Simulation summary

BaZnO2 (R-3m), at 3 GPa by DFT-PBEsol => lattice constant a 3.969 Å, cell length c 18.11 Å, D_calc 4.731 g cm⁻³, ⟨dNN⟩ 1.961 Å, distance from oxygen to the closest atom in its first coordination shell 1.740 Å, longest O bond length in the first coordination shell 1.740 Å
InVO4 (indium vanadate) (Cmcm, orthorhombic) by DFT-r2SCAN => lattice constant a 5.745 Å, length of lattice vector b 8.523 Å, cell length c 6.645 Å, D_calc 4.691 g cm⁻³, ⟨dNN⟩ 1.776 Å, distance from oxygen to the closest atom in its first coordination shell 1.659 Å [measured: a = 5.758, b = 8.53, c = 6.587 Å (powder X-ray diffraction, on the paper's own axes); InVO4 (phase not stated): density 4.61 g/cm³ (crystalline phase)]
HfNiAl5 (P4/mmm) by DFT-r2SCAN => lattice constant a 4.098 Å, cell length c 6.634 Å, D_calc 5.546 g cm⁻³, ⟨dNN⟩ 2.558 Å
Cs4BaSr3Bi4 (I-42m), -0.8% biaxial strain in the (001) plane by DFT-HSE06 => lattice constant a 8.241 Å, cell length c 18.22 Å, D_calc 4.746 g cm⁻³, ⟨dNN⟩ 3.578 Å, distance from barium to the closest atom in its first coordination shell 3.491 Å, longest Ba bond length in the first coordination shell 3.491 Å
LaZr2Ir2 (I4/mmm, tetragonal), external pressure of 3 GPa by DFT-r2SCAN => lattice constant a 4.534 Å, cell length c 10.87 Å, D_calc 10.49 g cm⁻³, ⟨dNN⟩ 2.798 Å, distance from zirconium to the closest atom in its first coordination shell 2.676 Å, longest Zr bond length in the first coordination shell 2.676 Å
Ga2AlAsSb2 (I-4m2, tetragonal) by DFT-PBEsol => lattice constant a 5.331 Å, cell length c 9.002 Å, D_calc 6.293 g cm⁻³, ⟨dNN⟩ 2.744 Å
Na2Rh (Fm-3m, cubic), external pressure of 3 GPa by DFT-r2SCAN => lattice constant a 6.418 Å, D_calc 3.741 g cm⁻³, ⟨dNN⟩ 2.779 Å, distance from sodium to the closest atom in its first coordination shell 2.779 Å, longest Na bond length in the first coordination shell 2.779 Å, volumetric strain -19.76 %
Y2Sc2Se3S (Pm, monoclinic), (001) biaxial strain, ε = -2% by DFT-r2SCAN => lattice constant a 6.541 Å, length of lattice vector b 3.762 Å, cell length c 7.188 Å, D_calc 5.289 g cm⁻³, ⟨dNN⟩ 2.665 Å, distance from yttrium to the closest atom in its first coordination shell 2.738 Å
In7Pb2 (P-31m, trigonal) by DFT-PBEsol => lattice constant a 5.875 Å, cell length c 8.037 Å, D_calc 8.419 g cm⁻³, ⟨dNN⟩ 3.286 Å
TiPd2 (Fmmm, orthorhombic) by DFT-r2SCAN => lattice constant a 4.587 Å, length of lattice vector b 4.591 Å, cell length c 8.676 Å, D_calc 9.478 g cm⁻³, ⟨dNN⟩ 2.668 Å, mean interatomic distance between titanium and its 10 nearest neighbouring atoms 2.730 Å
MgHgTe2 (P-4m2, tetragonal), (001) biaxial strain, ε = +1% by DFT-HSE06 => lattice constant a 4.670 Å, cell length c 6.373 Å, D_calc 5.736 g cm⁻³, ⟨dNN⟩ 2.816 Å, distance from tellurium to the closest atom in its first coordination shell 2.804 Å, longest Te bond length in the first coordination shell 2.850 Å
NiTe (nickel(II) telluride) (R-3m, rhombohedral), ε_[1-100] = -1%, uniaxial by r2SCAN+D3(BJ) => lattice constant a 3.790 Å, cell length c 19.91 Å, D_calc 7.447 g cm⁻³, ⟨dNN⟩ 2.465 Å, distance from tellurium to the closest atom in its first coordination shell 2.465 Å, longest Te bond length in the first coordination shell 2.519 Å [measured: unstrained NiTe (NiAs type, P63/mmc): density 8.37 g/cm³ (powder, X-ray density)]
W2GeSi3 (Cm, monoclinic) by DFT-r2SCAN => lattice constant a 8.531 Å, length of lattice vector b 3.240 Å, cell length c 6.484 Å, D_calc 10.51 g cm⁻³, ⟨dNN⟩ 2.597 Å, cell angle beta (conventional cell) 112.3 °
ZnMoO4 (P2/c) by DFT-PBEsol => lattice constant a 4.664 Å, length of lattice vector b 5.723 Å, cell length c 4.863 Å, D_calc 5.766 g cm⁻³, ⟨dNN⟩ 1.854 Å, cell angle beta (conventional cell) 90.17 ° [measured: a = 4.698, b = 5.738, c = 4.896 Å (single crystal, 293 K, single-crystal X-ray diffraction, on the paper's own axes); ZnMoO4 (P-1): density 4.34 g/cm³]
Li2InGaS4 (I-4), at 8 GPa by DFT-r2SCAN => lattice constant a 5.341 Å, cell length c 10.48 Å, D_calc 3.629 g cm⁻³, ⟨dNN⟩ 2.268 Å, mean bond length between the S site and its 4 nearest neighbours 2.300 Å
PdP2O6 (Pmna, orthorhombic), ε_[100] = -1.5%, uniaxial by DFT-HSE06 => lattice constant a 12.26 Å, length of lattice vector b 4.750 Å, cell length c 4.403 Å, D_calc 3.425 g cm⁻³, ⟨dNN⟩ 1.568 Å, distance from oxygen to the closest atom in its first coordination shell 1.490 Å [measured: PdP2O6 (Pmna): a = 12.472, b = 4.571, c = 4.233 Å (diffraction, on the paper's own axes)]
MgYAu2Zn2 (P-3m1, trigonal) by DFT-r2SCAN => lattice constant a 4.462 Å, cell length c 6.577 Å, D_calc 9.341 g cm⁻³, ⟨dNN⟩ 2.728 Å
Hf3CO2 (Immm), -2% biaxial strain in the (001) plane by DFT-r2SCAN => lattice constant a 3.115 Å, length of lattice vector b 4.412 Å, cell length c 10.36 Å, D_calc 13.51 g cm⁻³, ⟨dNN⟩ 2.202 Å, distance from oxygen to the closest atom in its first coordination shell 2.233 Å
RbMg4Sb3 (P4/mmm, tetragonal) by DFT-HSE06 => lattice constant a 4.713 Å, cell length c 11.31 Å, D_calc 3.621 g cm⁻³, ⟨dNN⟩ 2.991 Å, distance from antimony to the closest atom in its first coordination shell 2.818 Å, longest Sb bond length in the first coordination shell 2.982 Å
Rh3PtGa2 (P2/m) by DFT-r2SCAN => lattice constant a 4.536 Å, length of lattice vector b 2.852 Å, cell length c 6.550 Å, D_calc 12.75 g cm⁻³, ⟨dNN⟩ 2.570 Å, cell angle beta (conventional cell) 98.65 °
In3AlNP3 (Cm) by DFT-PBEsol => lattice constant a 13.12 Å, length of lattice vector b 3.842 Å, cell length c 6.783 Å, D_calc 4.738 g cm⁻³, ⟨dNN⟩ 2.299 Å, cell angle beta (conventional cell) 101.2 °
MgCa2F6 (P-31m), +1.5% uniaxial strain along [0001] by DFT-r2SCAN => lattice constant a 5.599 Å, cell length c 4.471 Å, D_calc 2.988 g cm⁻³, ⟨dNN⟩ 2.084 Å, distance from fluorine to the closest atom in its first coordination shell 2.035 Å, longest F bond length in the first coordination shell 2.256 Å
Ga6P2AsSb3 (P3m1, trigonal) by DFT-r2SCAN => lattice constant a 4.128 Å, cell length c 20.21 Å, D_calc 5.124 g cm⁻³, ⟨dNN⟩ 2.477 Å, distance from gallium to the closest atom in its first coordination shell 2.365 Å, longest Ga bond length in the first coordination shell 2.656 Å
Nb2Pd (P4/nmm), at 2 GPa by DFT-r2SCAN => lattice constant a 3.289 Å, cell length c 9.332 Å, D_calc 9.614 g cm⁻³, ⟨dNN⟩ 2.744 Å, mean bond length between the Nb site and its 8 nearest neighbours 2.819 Å